{"compound": "orthorhombic Al4Se4TeS", "space_group": "Pmm2", "system": "+3% biaxial strain in the (100) plane", "method": "GW (G0W0 from r2SCAN)", "calculated direct band gap [eV]": 3.825}
{"compound": "In3Ga4P4As3", "space_group": "R3m", "method": "HSE", "remark": "doubtful: the cell may not be fully relaxed", "calculated direct band gap [eV]": 0.970}
{"compound": "TiSnPtS6", "space_group": "P3m1", "system": "on the lattice of NbSnPtS6", "method": "r2SCAN+rVV10", "calculated direct band gap [eV]": 0.750}
{"compound": "hexagonal BaAlBO3F2", "space_group": "P63/m", "system": "at 4 GPa", "method": "r²SCAN", "calculated direct band gap [eV]": 7.750, "measured": "BaAlBO3F2 (P-62c) at ambient pressure: optical gap = 7.52 eV (UV absorption edge)"}